{"compound": "ordered Si0.5Ge0.25Sn0.25", "space_group": "I212121", "system": "Pb incorporated on the Si sublattice (Pb_Si) (next to 2 Ge and 2 Si), 1 of 16 replaced", "method": "PET-OMat-S (machine-learned potential)", "energy of substitution [eV]": 0.67}
{"compound": "W5Nb4", "space_group": "I4/mmm", "method": "PET-OMat-S (machine-learned potential)", "formation energy [eV atom⁻¹]": -0.03}
{"compound": "zircon-type CrEuO4", "experimental value": "a = 7.223, c = 6.33 Å (diffraction)", "method": "GGA-PBEsol", "a [Å]": 7.293, "c-axis lattice parameter [Å]": 6.303, "crystallographic density Dx [g cm⁻³]": 5.310, "mean nearest-neighbour (NN) spacing [Å]": 1.788, "closest atom–atom distance [Å]": 1.667}
{"compound": "SnInZn2Ba", "space_group": "P4/nmm", "method": "GGA-PBEsol", "DOS near EF (about ±0.2 eV) [states/eV per atom]": 0.346}
{"compound": "AlCu2 (10-10) surface", "space_group": "P-3m1", "system": "film 14.2 angstroms in thickness", "method": "HSE", "remark": "doubtful: the cells may differ in a second way, such as a distortion that only some of them made, so their differences needn't come from the stated change", "DOS near EF (about ±0.2 eV) [states/eV per atom]": 0.244}
{"compound": "RuZrSb (1 1 0) surface", "space_group": "F-43m", "system": "film 11.1 angstroms in thickness", "method": "PET-OMat-S (machine-learned potential)", "specific surface energy [J/m^2]": 1.22}
{"compound": "Y3Au2Zn3", "system": "(010) film, about 10 Å thick (on the ordered crystal's own axes), with Gd for the outermost Y", "method": "GGA-PBEsol", "magnetic moment per atom [μB per atom]": 0.94}
{"compound": "Ta3V4Sn", "space_group": "P4/mmm", "system": "neutral Sn vacancy, 32-atom cell", "method": "r²SCAN", "DOS near EF (about ±0.4 eV) [states/eV per atom]": 1.170}
{"compound": "Mg2Ba3 (1 1 0) surface", "space_group": "P4/mmm", "system": "film 9.1 angstroms in thickness", "method": "MS-PBEl", "work function Φ [eV]": 2.34}
{"compound": "Al3Au2IrHf3", "space_group": "P31m", "system": "neutral Hf antisite on the Au site (Hf_Au), 27-atom supercell, referenced to the pure elements", "method": "r2SCAN+SOC", "remark": "doubtful: it includes the strain energy of another functional's geometry", "defect formation energy [eV]": 3.98}
{"compound": "ordered In0.5Ga0.5AlO3 (0 0 1) surface", "space_group": "C2/c", "system": "film 7.8 angstroms in thickness", "method": "GGA-PBEsol", "specific surface energy [J/m^2]": 1.40}
{"compound": "ZnCo3C", "space_group": "Pm-3m", "system": "Cd incorporated on the Zn sublattice (Cd_Zn), 12.5% Cd substitution", "method": "LDA", "DOS near EF (about ±0.4 eV) [states/eV per atom]": 1.110, "spin polarization ratio near the Fermi energy [%]": -17.60, "net spin magnetisation per cell [μB]": 5.109, "largest atomic spin magnetic moment [μB]": 0.236}